How well do first-principles methods describe hexagonal Ce2O3?

Density. Calculations give 7.389 g/cm³ with GGA-PBEsol, 6.87 g/cm³ with r²SCAN+U and 6.92 g/cm³ with r²SCAN. Measurements give 6.86 g/cm³ (trigonal), 7 g/cm³ (powder, given as specific gravity), 6.87 g/cm³ (hexagonal, theoretical density) and 6.6 g/cm³.

Formation energy. Calculations give -3.542 eV/atom with DFT-LDA, -3.285 eV/atom with revTPSS, -3.276 eV/atom with GGA-PBE, -3.743 eV/atom with B3LYP, -3.591 eV/atom with PBE0, -3.432 eV/atom with MS2, -3.674 eV/atom with r²SCAN+D4, -3.758 eV/atom with r²SCANh, -3.643 eV/atom with r²SCAN+D3, -3.631 eV/atom with r²SCAN, -3.306 eV/atom with PBE+D3, -3.312 eV/atom with GGA-PBEsol, -3.477 eV/atom with vdW-DF3-opt2 and -3.555 eV/atom with HSE. In the lab it is -429.31 kcal/mol, or -3.7233 eV/atom (formation enthalpy, hexagonal, 298.15 K, oxygen bomb calorimetry).

Bulk modulus. Calculations give 126 GPa with r²SCAN+U and 125 GPa with r²SCAN. Measurements give 111 GPa (powder, high-pressure X-ray diffraction).

Highest zone-center phonon (calculated without LO-TO splitting). Calculations give 434 cm⁻¹ with r²SCAN+U. In the lab it is 409 cm⁻¹ (powder, Raman spectroscopy).

Lattice constant c. Calculations give 6.066 Å with r²SCAN, 5.996 Å with PBE+D3, 6.099 Å with HSE, 5.872 Å with DFT-LDA, 5.965 Å with AM05, 6.213 Å with BLYP, 5.946 Å with vdW-DF-cx, 5.933 Å with GGA-PBEsol, 6.091 Å with r²SCAN+U, 6.075 Å with GGA-PBE, 6.098 Å with PBE0, 6.181 Å with BEEF-vdW, 6.304 Å with vdW-DF2 and 6.222 Å with B3LYP. In the lab it is 6.06 Å (D5_2 type, trigonal) and 6.059 Å (trigonal A-type sesquioxide, 300 K, neutron powder diffraction).

Band gap. Calculations give 0.00 eV with rVV10+SOC, 0.28 eV with BEEF-vdW, 0.00 eV with BLYP, 0.00 eV with DFT-LDA, 0.00 eV with OFR2, 0.52 eV with r²SCAN, 0.00 eV with revPBE+D3, 0.84 eV with LAK, on the r²SCAN+U structure, 0.00 eV with MS-PBEl, 0.00 eV with GGA-PBE, 3.68 eV with PBE0, 3.72 eV with PBE0, on the r²SCAN+U structure, 3.33 eV with B3LYP and 2.91 eV with HSE. Measurements give 2.4 eV.

Lattice constant a. Calculations give 3.807 Å with vdW-DF-cx, 3.895 Å with B3LYP, 3.823 Å with rev-vdW-DF2, 3.818 Å with vdW-DF3-opt2, 3.865 Å with PBE0, 3.863 Å with HSE, 3.789 Å with GGA-PBEsol, 3.834 Å with revTPSS, 3.867 Å with rVV10, 3.762 Å with DFT-LDA, 3.858 Å with SCAN, 3.863 Å with r²SCAN+rVV10, 3.87 Å with r²SCAN and 3.942 Å with vdW-DF2. Experiment gives 3.9 Å (hexagonal) and 3.892 Å (trigonal A-type sesquioxide, 300 K, neutron powder diffraction).